Compound  Symmetry  System  lab value  Theory  Remark  Result
europous oxide  Fm-3m, no. 225  -  volume 17.01 Å³/atom (diffraction)  BLYP  -  volume 17.0 Å³ per atom
Pr2Te4O11  C2/c, no. 15  -  -  r2SCAN+rVV10  -  lattice parameter a 12.696 Å; cell parameter along the b axis 5.241 Å; c-axis length 16.305 Å; β angle 106.22 degrees
cadmium(II) telluride  -  geometry from r2SCAN plus rVV10 nonlocal correlation  band gap 1.45 eV (298 K)  HSE06 with spin-orbit coupling  -  theoretical direct band gap 1.27 eV
tetragonal barium tungsten oxide  -  -  bulk modulus 57 GPa (scheelite, powder x-ray diffraction under pressure)  PET-OMAD, Reuss's bound at 300 K, on a structure that the potential relaxed and DFT didn't  -  B_0 55 GPa
Sr5Nb4O15  P-3c1  -  optical gap 4.04 eV (at an unstated temperature, from the onset of diffuse reflectance, on a powder)  HSE  -  theoretical direct band gap 4.50 eV
chalcopyrite magnesium silicon diphosphide  -  -  volume 20.65 Å³/atom (diffraction)  HSE  -  volume 20.7 Å³ per atom
PrAlO3  R-3c  -  static permittivity 23 (perovskite, ceramic, at microwave frequency)  B3LYP  -  static relative permittivity 25.7
YGa  Cmcm, no. 63  -  volume 23.79 Å³/atom (diffraction)  HSEsol  -  volume 23.4 Å³ per atom
Lu5Sn3  P6_3/mcm, no. 193  -  -  r2SCAN0  -  enthalpy of formation -0.80 eV/atom
B1 hafnium(III) nitride  -  -  formation enthalpy -373.6 kJ/mol (cubic, 298 K)  GGA-PBEsol  -  enthalpy of formation -1.88 eV/atom
gamma-tungstic oxide  -  at the r²SCAN equilibrium geometry  smallest direct gap 3.5 eV (direct optical gap, photoelectrochemical)  DD-RSH-CAM with spin-orbit coupling  -  theoretical direct band gap 3.69 eV
Dy2S3  Pnma  -  a = 10.624, b = 3.866, c = 10.444 Å (X-ray diffraction, on the paper's own axes)  SCAN  -  lattice parameter a 7.267 Å; cell parameter along the b axis 3.857 Å; c-axis length 15.123 Å
spessartine (Mn3Al2Si3O12)  -  -  -  r2SCAN+D4  -  Mn spin magnetic moment m_s 4.32 μ_B
titanium(III) oxide chloride  Pmmn, no. 59  -  bulk modulus 31 GPa (orthorhombic layered oxyhalide, ambient-pressure phase, 300 K, synchrotron x-ray powder diffraction)  rVV10  -  B_0 46 GPa
helvite (Be3Mn4Si3O12S)  -  -  bulk modulus 111 GPa (helvite, single crystal, single-crystal compression)  BEEF-vdW  -  B_0 109 GPa
B2 ScRu  -  -  formation enthalpy -89 kJ/mol (give or take 0.023, by direct synthesis calorimetry)  PET-MAD (a learned potential that was trained on r2SCAN), at its own relaxed structure and not DFT's  -  enthalpy of formation -0.57 eV/atom
θ-Fe4Al13  C2/m  -  -  HSEsol  -  volume 14.3 Å³ per atom
trimanganese tetroxide  I4_1/amd, no. 141  -  bulk modulus 137.4 GPa  r2SCAN, under hydrostatic pressure  -  B_0 140 GPa
orthorhombic palladium diselenide  -  -  highest zone-centre phonon 271.5 cm⁻¹ (orthorhombic puckered pentagonal layered, 300 K, Raman)  revPBE+D3  without LO-TO splitting  highest-frequency Γ mode without LO–TO splitting 213 cm^-1
uranium trisilicide  Pm-3m, no. 221  -  volume 16.44 Å³/atom (diffraction)  rev-vdW-DF2  -  volume 16.3 Å³ per atom
niobium hemicarbide  Pnma, no. 62  -  Nb2C (Mo2C type, hexagonal, P63/mmc): formation enthalpy -190 kJ/mol (298 K)  r²SCAN  -  enthalpy of formation -0.59 eV/atom
LaIr3  R-3m, no. 166  -  -  r2SCAN0  -  enthalpy of formation -0.66 eV/atom
rutile iron difluoride  P4_2/mnm, no. 136  -  C33 184 GPa (1.5 K)  r2SCANh  -  elastic stiffness coefficient c33 185 GPa; elastic stiffness coefficient c44 36.7 GPa; elastic stiffness coefficient c66 83.9 GPa
andradite (Ca3Fe2Si3O12)  -  -  -  BEEF-vdW  in its own antiferromagnetic order  total magnetic moment per atom 0.00 μB/atom